{"formula": "monoclinic SrMo5O8", "sg": "P21/c", "xc": "HSE", "theoretical direct band gap [eV]": 0.72, "theoretical fundamental gap including spin–orbit effects [eV]": 0.71, "mass per unit volume [g cm⁻³]": 7.16}
{"formula": "TbMnSi", "sg": "Pnma", "observed": "volume = 18.98 Å³/atom (diffraction)", "xc": "r²SCAN", "average volume per atom [Å³ per atom]": 19.2}